Computed values

Task: estimate the HSE06 + SOC result for electrons in tetragonal SiS2 (I-42d).
Answer: S at carrier concentration 1e+18 cm⁻³ and T = 300 K -413 μV/K, S at carrier concentration 1e+19 cm⁻³ and T = 300 K -223 μV/K, S at carrier concentration 1e+20 cm⁻³ and T = 300 K -104 μV/K and S at carrier concentration 1e+21 cm⁻³ and T = 300 K -48 μV/K

Q: What does DFT-r2SCAN give for KBS2 (R-3c)?
A: The dimensionless Fröhlich hole–phonon coupling constant is 4.45, the binding energy of the hole polaron is 103 meV, the polaron effective mass mp* (holes) is 4.2 m0 and the effective LO phonon energy ħω_LO is 23 meV.

Q: What does r²SCAN+U give for Ni₆O₇ (P1̄, triclinic) (calculated at 600 K)?
A: The intragranular κ_lat along the a axis (grain size 100 nm) is 4.1 W/m-K, the lattice thermal conductivity κL of an individual 100 nm crystallite along the b axis is 4.0 W/m-K and the κL along c in a single 100 nm grain is 3.3 W/m-K.

Task: estimate the r²SCAN + SOC result for electrons in C4H6ClCuN10 (P2/c) (remark: The undoped crystal's own electrons and holes change the coefficient by 10 μV/K or more up to 10¹⁸ per cm³ at 300 K, up to 10²⁰ at 600 K and up to 10²¹ at 900 K, and the second set's often at heavier doping and lower temperature too. Those values, of which some even have their sign reversed, hang on the gap, and on giving electrons and holes the same relaxation time. r2SCAN usually makes a gap too narrow. HSE06 gives these bands a gap of 1.34 eV; The electrons are so heavy that they may hop rather than move in bands, which the calculation assumes).
Answer: S at carrier concentration 1e+18 cm⁻³ and T = 300 K -648 μV/K, S at carrier concentration 1e+19 cm⁻³ and T = 300 K -497 μV/K, S at carrier concentration 1e+20 cm⁻³ and T = 300 K -300 μV/K and S at carrier concentration 1e+21 cm⁻³ and T = 300 K -103 μV/K

Q: What does DFT-r2SCAN give for CaLaAlO₄ (I4mm, tetragonal)?
A: The maximum phonon frequency is 795 1/cm, the maximum ωLO(Γ) is 778 1/cm, the centroid of the phonon DOS is 344 1/cm, the Debye temperature from the mean phonon frequency is 660 K, the largest frequency gap in the phonon band structure is 0 1/cm and the ZPE is 64.0 meV per atom.

Task: estimate the r²SCAN and r²SCAN+rVV10 result for MgHgTe₂ (I4̄2d, tetragonal) (remark: signs depend on the cell's orientation).
Answer: electro-optical coefficient r63 -11.9 pm/V and electro-optical coefficient r41 -8.52 pm/V

Q: What does DFT-r2SCAN give for SrSc₂S₄ (Pnma, orthorhombic) (calculated at 300 K)?
A: The median speed of the phonons responsible for heat conduction along the easiest heat-flow direction is 2.0 km s⁻¹ and the median lifetime of phonons carrying heat along the best-conducting direction is 5.1 ps.

Q: What does DFT-r2SCAN give for Hf₆O (R3̄, rhombohedral)?
A: The maximum phonon frequency is 427 1/cm, the centroid of the phonon DOS is 161 1/cm, the Debye temperature from the mean phonon frequency is 310 K, the largest frequency gap in the phonon band structure is 215 1/cm, the ZPE is 30.0 meV per atom and the specific heat cv at 298 K is 0.150 J/g·K.

Q: What does r²SCAN+rVV10 give for Cr₂Se₃S (P3m1, trigonal) (remark: may be too low, without LO-TO splitting)?
A: The maximum phonon frequency is 401 1/cm.

Task: estimate the DFT-r2SCAN result for LaRhP (I4₁md, tetragonal).
Answer: volume per atom 21 Å^3/atom

Q: What does DFT-r2SCAN give for NaEr(PO₄)F (C2/m, monoclinic)?
A: The volume per atom is 12 Å^3/atom.
As measured, it has a volume of 11.95 Å³/atom (diffraction).

Q: What does r²SCAN+rVV10 give for AgIn₄AlSe₈ (P4̄2m, tetragonal) (calculated at 300 K)?
A: The median group velocity vg of the heat carriers in the most thermally resistive direction is 1.3 km s⁻¹ and the τ_median of heat carriers along the axis of smallest κ is 49 ps.

Q: What does DFT-r2SCAN give for melilite-type Y₂Be₂SiO₇?
A: The distance to the convex hull is 0.0 meV per atom, the cohesive energy of the solid is 6.81 eV per atom and the density ρ is 4.42 g/cc.
When Y2Be2SiO7 (P-421m) is measured, the density is 4280 kg/m³.

Task: estimate the HSE06 + SOC result for GaAlSb₂ (R3m, rhombohedral).
Answer: S_undoped(600 K) -390 μV/K and S_undoped(900 K) -252 μV/K

Q: What does r²SCAN+U give for LiMnPO4 (Cmcm) (at 600 K)?
A: The a-axis lattice thermal conductivity is 3.2 W/m-K, the lattice thermal conductivity along [010] is 2.9 W/m-K and the κL,c is 3.3 W/m-K.

Task: estimate the r²SCAN+U result for ZrTiF₆ (R3̄m, rhombohedral).
Answer: average self-force constant of Zr 465 N/m, average self-force constant of Ti 220 N/m and average self-force constant of F 113 N/m

Q: What does DFT-r2SCAN give for Sc₂TeO₆ (P321, trigonal)?
A: The volume per atom is 12 Å^3/atom.

Q: What does DFT-r2SCAN give for PdGe2 (Fm-3m)?
A: The mean phonon frequency ⟨ω⟩ for Pd atoms is 111 1/cm and the mean phonon frequency ⟨ω⟩ for Ge atoms is 138 1/cm.

Q: What does DFT-r2SCAN give for Ba₃SrRhO₆ (R3̄c, rhombohedral) (calculated at 600 K)?
A: The frequency at 50% cumulative lattice thermal conductivity is 55 1/cm and the frequency at 90% cumulative lattice thermal conductivity is 164 1/cm.

Q: What does DFT-r2SCAN give for BaSrO₂ (R3̄m, rhombohedral)?
A: The frequency of the strongest IR mode is 162 1/cm, the integrated intensity of the strongest infrared absorption band is 1779 km/mol, the total infrared intensity is 2774 km/mol and the highest LO frequency of the IR-active modes is 439 1/cm.

Task: estimate the DFT-HSE06 result for ZnMo₂O₄ (Fd3̄m, cubic).
Answer: ion-clamped dielectric constant 5.52, real part of the refractive index 2.35, n_max − n_min 0.000, below-gap reflectance 0.162 and optical polarizability 12.1 Å³ per formula unit

Q: What does r²SCAN + SOC give for LiRh₂Si₂ (P4/mbm, tetragonal) (remark: The undoped crystal's own electrons and holes change the coefficient by 10 μV/K or more up to 10²¹ per cm³ at 300 K, up to 10²¹ at 600 K and up to 10²¹ at 900 K, and the second set's often at heavier doping and lower temperature too. Those values hang on the overlap, and on giving electrons and holes the same relaxation time. HSE06 gives these bands no gap)?
A: The intrinsic thermopower at 300 K with a scattering rate proportional to the density of states is -1 μV/K, the intrinsic thermopower at 600 K with a scattering rate proportional to the density of states is 3 μV/K and the intrinsic thermopower at 900 K with a scattering rate proportional to the density of states is 6 μV/K.

Q: What does DFT-r2SCAN give for MgZn₃O₄ (Cm, monoclinic) (calculated at 300 K)?
A: The 100 × F_cubic/F_harmonic at classical thermal displacements is 21, the percent 4-phonon contribution to τ⁻¹ of heat-carrying phonons is 8 and the percentage of lattice thermal conductivity from wave-like tunnelling is 1.

Task: estimate the DFT-r2SCAN result for Cu₂BS₃ (Cc, monoclinic) (calculated at 300 K).
Answer: frequency at 50% cumulative lattice thermal conductivity 52 1/cm and frequency at 90% cumulative lattice thermal conductivity 81 1/cm